At the GGA-PBEsol level, WSiC2 (R3m) shows a density of states within about 0.2 eV of the Fermi level of 0.389 states/eV per atom and a mean Fermi velocity of 3.444 10⁵ m/s.

According to PET-MAD-S 1.6 (machine-learned potential), ordered AlAs0.25P0.25Sb0.5 (P-42m) has an energy of mixing from Al2AsSb and Al2PSb in the P-4m2 structure of 0.522 meV/atom.

According to GGA-PBEsol, NbP2O7 (Pa-3) (remark: doubtful) has a density of states within about 0.4 eV of the Fermi level of 0.423 states/eV per atom.

According to r²SCAN, Na2BaS2(11-20) (P-3m1) (t_film = 6.8 Å) has an ionization energy of 4.36 eV.

In experiments on SnCs2BrI5 (alloy, Fm-3m), the band gap is 1.38 eV (film, optical absorption edge). According to r²SCAN, the Sb_{Sn} defect in SnCs2BrI5 (I4mm) (1/4 substitution) (remark: doubtful: the moment doesn't fit the electron count, so bands are partly filled on this k-mesh) has a calculated widest gap near the Fermi level of 1.495 eV and a calculated gap between filled and empty levels of 0.000 eV.

At the GGA-PBE level, WHfTe8(100) (P422) (t_film = 13.2 Å) shows a mean distance to the nearest neighbour of 2.865 Å, a distance between the film's outermost nuclei of 10.70 Å and a shortest distance between two atoms of 2.830 Å.

Measurements on TiO2 (anatase, I41/amd) find a mean surface energy of 0.74 J/m² (anhydrous surface). At the GGA-PBEsol level, anatase TiO2(110) (I41/amd) (t_film = 6.7 Å) shows a surface energy of 1.39 J/m2.

According to mBJ, ordered In0.5Ga0.5AlO3 (Cm) has a hole mass (harmonic mean over directions) of 3.323 m_e.

According to r²SCAN+D3(BJ), the S_{Se} defect (site 1 of 4) in BiSbSe2Te (Cm) (1/12 substitution) has a lattice constant a of 7.224 Å, a lattice constant b of 12.51 Å, a lattice constant c of 10.13 Å, a mean distance from the doped site to its 3 nearest neighbours of 2.726 Å and a change in volume per atom of -0.514 %.

At the GGA-PBE level, Sb substituting for Te in Pb2TeS (P4/mmm) (1 in 8) shows a calculated gap between filled and empty levels of 0.000 eV.

At the PET-OMat-S (machine-learned potential) level, the In_{Pb} defect in SnPb (R-3m) (1/16 substitution) shows a substitution energy of -0.09 eV.

According to vdW-DF-C09, brannerite-type V2CdO6(010) (t_film = 7.1 Å) has a calculated smallest direct gap of 2.359 eV.

At the LDA level, Ta3N5(001) (Cmcm) (t_film = 15.4 Å) shows a calculated smallest direct gap of 1.230 eV.

At the GGA-PBEsol level, the (110) surface of LaNi2SiGe (I4mm) (8.2 Å film) shows a work function of 3.87 eV.

According to GGA-PBEsol, hexagonal MoP(11-20) (t_film = 4.8 Å) has a density of states within about 0.2 eV of the Fermi level of 0.403 states/eV per atom.

According to GGA-PBE, the neutral Cu_{i} defect in Ga2InAs3 (P3m1) (24 atoms per supercell, pure elements as reference) (remark: doubtful) has a defect formation energy of 1.36 eV.